GdLu(PO4)2 (I-4m2, #119) by r²SCAN → net magnetic moment μ 0.58 Bohr magnetons per atom
YbPuO4 (R-3m, #166) by r²SCAN → net magnetic moment μ 0.33 Bohr magnetons per atom
Li2Np2VS6 (C2/m) by r²SCAN → net magnetic moment μ 0.82 Bohr magnetons per atom
HfNb2Mn3 (P4/mmm, #123) by r²SCAN → net magnetic moment μ 0.06 Bohr magnetons per atom
Pd13Ag3 (Amm2, #38) by r²SCAN → net magnetic moment μ 0.22 Bohr magnetons per atom
PbGdAgTe3 (P21/m, #11) by r2SCAN+rVV10 → net magnetic moment μ 0.00 Bohr magnetons per atom
Ag2Ni3Cl8 (C2/m) by r2SCAN+U → net magnetic moment μ 0.00 Bohr magnetons per atom
Ba3FeSb2O9 (C2/m) by r2SCAN+U → net magnetic moment μ 0.00 Bohr magnetons per atom
MnAlIrO6 (P-31c) by r2SCAN+U → net magnetic moment μ 0.11 Bohr magnetons per atom
NaBiMnCl6 (P-31c, #163) by r2SCAN+U+rVV10 → net magnetic moment μ 0.00 Bohr magnetons per atom
Cu3Ti2Nb2O12 (C2/m, #12) by r2SCAN+U → net magnetic moment μ 0.00 Bohr magnetons per atom
Mo2Ni3Si (Amm2, #38) by r²SCAN → net magnetic moment μ 0.10 Bohr magnetons per atom
Rb2NpBr2Cl4 (I4/mmm, #139) by r2SCAN+rVV10 → net magnetic moment μ 0.00 Bohr magnetons per atom
Gd3Os2O10 (P-1, #2) by r²SCAN → net magnetic moment μ 0.00 Bohr magnetons per atom
FeB (iron monoboride) (I41/amd, #141) by r²SCAN → net magnetic moment μ 1.06 Bohr magnetons per atom; vs measured: FeB (Pnma): net moment 0.55 μB/atom (from magnetic isotherms, on a polycrystal)
CaCuGe2O6 (C2/c, #15) by r²SCAN → net magnetic moment μ 0.00 Bohr magnetons per atom